| formula | space group | functional | remark | formation energy from the elements [eV atom⁻¹] | lab value |
|---|---|---|---|---|---|
| MgB4 | Pnma | vdW-DF-cx | - | -0.14 | formation enthalpy = -25.1 kcal/mol (298 K, high-temperature equilibrium) |
| In2Te3 | Imm2 | HSE06+D3 | - | -0.35 | In2Te3 (F-43m): formation enthalpy = -47 kcal/mol (298 K) |
| oldhamite (CaS) | - | MS2 | - | -2.34 | formation enthalpy = -480 kJ/mol, or -2.5 eV/atom (298 K) |
| rhombohedral CsGeCl3 | R3m | DFT (LDA) | - | -1.54 | - |
| LiSrAlF6 | P-31c | vdW-DF3-opt2 | - | -3.74 | - |
| CuFeSe2 | P-42m | r2SCAN+D3 | D3 may have made this false | -0.37 | - |
| Y3Al5O12 garnet | - | r2SCAN0 | - | -3.65 | formation enthalpy = -7177 kJ/mol (298 K, calorimetry) |
| RbCu2VS4 | Ama2 | PBE+D3 | - | -0.81 | - |
| Sc5Ge3 | P63/mcm | vdW-DF3-opt2 | - | -0.89 | - |
| GdIn3 | Pm-3m | PET-OMat (a learned potential that was trained on PBE), at its own relaxed structure and not DFT's | - | -0.47 | - |
| CsH2PO4 | P21/m | revTPSS | - | -1.77 | formation enthalpy = -374 kcal/mol, or -2.027 eV/atom (298 K) |
| columbite CoNb2O6 | - | HSE06+D3 | D3 may have made this false | -2.48 | - |
| ZnAs | Pbca | MS2 | - | -0.11 | - |
| Sn2P2Se6 | P21/c | r2SCAN+rVV10 | - | -0.29 | - |
| NbS2Cl2 | C2/m | HSEsol | - | -1.22 | - |
| alpha-Nb2C | Pnma | SCAN | - | -0.57 | Nb2C (β): formation enthalpy = -195 kJ/mol (298.15 K) |
| Na3Si17 | Fd-3m | optB88-vdW | - | 0.01 | - |
| GdScS3 | Pnma | LAK | - | -2.25 | - |
| CdCr2Se4 spinel | - | MS2 | - | -0.74 | - |
| Heusler Ru2TiSn | Fm-3m | RPBE | - | -0.53 | - |
| L12 ScAl3 | - | DFT-HSE06 | - | -0.49 | formation enthalpy = -174 kJ/mol (L12 ordered cubic, 300 K) |
| LuCo3 | R-3m | DFT (LDA) | - | -0.26 | - |
| chalcopyrite AgGaSe2 | - | OFR2 | - | -0.46 | formation enthalpy = -239.4 kJ/mol (298 K, EMF) |
| cubic KMnF3 | - | rVV10 | - | -2.70 | - |
| CaI2 | P-3m1 | r2SCAN+rVV10 | - | -1.85 | formation enthalpy = -533.5 kJ/mol (single crystal, 298 K) |
| C15 ZrMo2 | Fd-3m | PET-OMATPES (a learned potential that was trained on r2SCAN), at its own relaxed structure and not DFT's | - | -0.14 | formation enthalpy = -17.4 kJ/mol, or -0.06011 eV/atom (powder, high-temperature direct synthesis calorimetry) |
| LiYbW2O8 | P2/c | PBE+U | - | -2.52 | - |
| orthorhombic VIr | - | r2SCAN, corrected for spin-orbit coupling | - | -0.60 | - |
| B3 BeS | - | r2SCAN0 | - | -1.28 | formation enthalpy = -230 kJ/mol |
| Na2Mg(CO3)2 | R-3 | MS2 | - | -1.91 | - |
| CsInCl3 | I4/m | DFT-PBEsol | - | -1.52 | - |
| Fe3P | I-4 | r2SCAN+D3 | - | -0.30 | formation enthalpy = -39 kcal/mol (298 K) |